Computed values

MACE-MPA-0 (machine-learned potential) gives ZrCoCu4 (F-43m) a volume of 13 Å³/atom. rev-vdW-DF2 predicts that Pt2S2SeTe (P2_1/m) (at 2 GPa) has a volume of 20 Å³/atom. PET-OMat-S (machine-learned potential) predicts that InMgSb (R3m) (remark: doubtful: it relaxed to a cell whose proportions differ from the given one's by over 8%) has a volume of 29 Å³/atom. DFT-r2SCAN predicts that Sn3Si6C (Imm2) (-0.5% biaxial strain in the (001) plane) has a volume of 22 Å³/atom. DFT-PBEsol predicts that hexagonal BaF2 (at 4 GPa) has a volume of 15 Å³/atom. Measurements on BaF2 (Fm-3m) at ambient pressure find a volume of 19.86 Å³/atom (diffraction). MACE-MPA-0 (machine-learned potential) predicts that Ag4In3 (I4/mmm) (at 20 GPa) has a volume of 17 Å³/atom. DFT (LDA) gives SrScO3 (Pm-3m) a volume of 13 Å³/atom. DFT-r2SCAN predicts that Fe4ZnGa3 (R-3m) has a volume of 13 Å³/atom. DFT-r2SCAN gives ZrNi4Zn2Ge (P4/mmm) a volume of 13 Å³/atom. GFN1-xTB (tight binding) predicts that Zr2S3 (C2/m) has a volume of 22 Å³/atom. HSE03 gives Ni2CuAl5 (Imm2) a volume of 13 Å³/atom. DFT-r2SCAN gives NaCN (R3m) a volume of 15 Å³/atom. DFT (LDA) gives PtSbS (P2_13) (at 2 GPa) a volume of 19 Å³/atom. DFT-r2SCAN predicts that La3Rh2CdGa2 (Amm2) has a volume of 24 Å³/atom. DFT-PBEsol gives K7AgO4 (Imm2) a volume of 23 Å³/atom. PET-OMAD-S (machine-learned potential) predicts that InAl3As2P2 (P3m1) (-1% uniaxial strain along [11-20]) has a volume of 23 Å³/atom.